- TlSbO4 [Cmmm]: r2SCAN+rVV10 volume per atom 13.1 Å^3/atom
- LaZnPO [R-3m]: DFT-PBE volumetric mass density 5.58 g/cm3, energy above the convex hull of competing phases -95 meV/atom, atomisation energy per atom 4.88 eV per atom
- Ca3In2As4 [Pnnm]: DFT-r2SCAN formation enthalpy -1.04 eV per atom
- Cs4Zn7Te5O24 [P312]: r2SCAN+rVV10 volume per atom 17.1 Å^3/atom
- LiCoWCl6 [P321]: r2SCAN+U+rVV10 largest site-resolved magnetic moment 2.65 Bohr magnetons, magnetization 0.00 T, energetic preference for ferromagnetism over the lowest-lying alternative ordering -84 meV per magnetic atom
- WO(PO4) [Pna2_1]: r2SCAN+U volume per atom 14.0 Å^3/atom [experiment: volume = 13.67 Å³/atom (diffraction)]
- LaBiTe [Pnma]: DFT-HSE06 theoretical energy band gap 0.48 eV
- BaNd2MnS5 [I4/mcm]: DFT-HSE06 (remark: 4f levels left out) theoretical energy band gap 2.08 eV
- LaZn3N3 [P6_3/m]: DFT-HSE06 theoretical energy band gap 1.73 eV
- Tl2HfCl6 (thallium hafnium chloride) [P2_1/c]: r2SCAN+rVV10 net magnetic moment μ 0.00 μB/atom
- Li4SbO5 [P-1]: DFT-PBE formation enthalpy -1.68 eV per atom
- ZrCuAl [Imma]: DFT-r2SCAN volume per atom 16.2 Å^3/atom
- RaF2 [P4/nmm]: r2SCAN0 volume per atom 19.6 Å^3/atom [experiment: RaF2 (Fm-3m): volume = 21.65 Å³/atom (diffraction)]
- Y2AlGe2 [Immm]: DFT-r2SCAN phonon-limited resistivity at 300 K along the most conductive direction (r2SCAN) 17.01 uOhm cm, ratio of the largest to the smallest principal resistivity calculated with r2SCAN 2.87, r2SCAN electron-phonon resistivity at 77 K in the Ziman approximation 4.11 uOhm cm, phonon-limited (1/ρ)(dρ/dT) at T = 300 K from r2SCAN 0.364 % per K, τ_Drude (300 K, r2SCAN) 8.9 fs, r2SCAN plasma frequency 4.44 eV
- Mg4ZnO5 [R-3m]: r2SCANh net magnetic moment μ 0.00 μB/atom
- Sc3Os2Al [P4/mmm]: DFT-r2SCAN volume per atom 17.5 Å^3/atom
- V2P [P-62m]: DFT-r2SCAN incompressibility 221 GPa
- LaYSc2O6 [Pmc2_1]: DFT-PBE volumetric mass density 5.28 g/cm3, energy above the convex hull of competing phases 26 meV/atom, atomisation energy per atom 7.05 eV per atom
- TbMn2Si2 [I4/mmm]: DFT-PBE (remark: 4f moments left out) net magnetic moment μ 0.00 μB/atom [experiment: saturation moment per atom = 1.12 μB (ThCr2Si2 type, powder, 4.2 K, at 20 kOe, Faraday method)]
- Cs2CdTl7 [P4_2/mcm]: DFT-r2SCAN formation enthalpy -0.10 eV per atom
- NaTlF4 [I4_1/amd]: optB86b-vdW volume per atom 13.2 Å^3/atom
- NaLuF4 [P1], ion: F, by: vacancy: the learned potential PET-MAD (on structures that it relaxed and DFT didn't) E_m for F vacancy migration (ML potential) 0.44 eV, F vacancy migration barrier for 3D diffusion (machine-learning potential) 0.47 eV
- TlNbO3 (thallium niobate) [Ima2]: DFT-r2SCAN r2SCAN electronic dielectric constant 6.43
- Ag2ScInS4 [R-3m]: DFT-r2SCAN net magnetic moment μ 0.00 μB/atom